First-principles data

* rutile GeO<sub>2</sub> (P4<sub>2</sub>/mnm, tetragonal), at 5 GPa: PBE+D3 volume 10 Å3/atom; vs experiment: GeO2 (P42/mnm) at ambient pressure: volume = 9.22 Å³/atom (diffraction)
* InAl<sub>2</sub>P<sub>2</sub>As (Imm2, orthorhombic): GFN1-xTB (tight binding) volume 23 Å3/atom
* AcH<sub>2</sub> (Fm-3m, cubic): r²SCAN volume 17 Å3/atom
* ZrNb2N3 (C2/m): PBEsol volume 11 Å3/atom